- Sn$_2$ZrAg$_2$Sr (space group #160): MACE-MPA-0 (machine-learned potential) Voigt–Reuss–Hill shear modulus 22.18 GPa, aggregate Young's modulus Y (VRH) 59.68 GPa, C11 93.87 GPa, C12 49.80 GPa, C13 47.99 GPa, C33 99.03 GPa
- In$_2$AgCoBa (space group #107): PBE (remark: doubtful) largest on-site spin moment 0.747 μB
- Nb$_2$Ta$_2$CN$_3$ (space group #12): PBEsol unit cell dimension a 12.11 Å, b lattice parameter 2.983 Å, c lattice constant 5.163 Å, density 11.84 g/cm^3, mean nearest-neighbour (NN) spacing 2.192 Å, β angle of the conventional unit cell 115.2 degrees
- PtRb$_2$C$_2$ (space group #164): PBE (remark: doubtful) ε$_∞$ (isotropic average) 7.739, isotropically averaged refractive index n(λ → ∞) 2.782
- klockmannite CuSe (space group P63/mmc), +2.4% uniaxial strain along [0001]: PBEsol average strain perpendicular to the loading direction -0.306 %
- Si$_3$GeN$_4$SeO (space group #1), (100) plane strained biaxially by +0.75%: revTPSS (remark: doubtful) hole effective mass (harmonic mean over directions) 1.851 mₑ
- Bi$_4$AlCdSr$_2$ (space group #119), (001) plane strained biaxially by -4.5%: PBE atomic volume 31 Å³/atom
- SnGeSiS$_6$ (space group #9): r2SCAN calculated electronic band gap 2.0 eV
- GaAl2N3 (space group C222), at 2.5 GPa: r2SCAN (remark: doubtful) m$_e$* 0.38 mₑ
- hcp Ni, AFM, alternating (11$\bar{2}$0) planes: vdW-DF-cx (remark: doubtful) DOS near E$_F$ (about ±0.4 eV) 2.297 states/eV per atom
- GaIn$_3$N$_4$ (space group #6): GFN1-xTB (tight binding) atomic volume 16 Å³/atom
- vacancy-ordered double perovskite SnRb$_2$Br$_6$ (space group #225): PBEsol (remark: without LO-TO splitting) ω$_{max}$(Γ) 211 cm⁻¹
- LaRu4P12 (space group Im-3): MACE-MPA-0 (machine-learned potential) softest optical mode frequency at q = 0 (negative if unstable) 82.79 cm⁻¹
- MnFe4 (space group I4/mmm), +1% biaxial strain in the (001) plane: WC (remark: doubtful) magnetic moment 1.4 Bohr magnetons per atom
- GeS (space group #160): GW (G₀W₀@PBE) (remark: doubtful: the gap is so narrow that the bands may be crossed or inverted) calculated minimum direct band gap 0.138 eV [experiment: GeS (Pnma): smallest direct gap 1.59 eV (single crystal, 295 K, photoreflectance)]
- Cu$_3$Co$_7$ (space group #38), -1% [010] uniaxial strain: MEAM (force field) strain energy 0.792 meV per atom, longitudinal stress in uniaxial tension (+) or compression (−) -2.253 GPa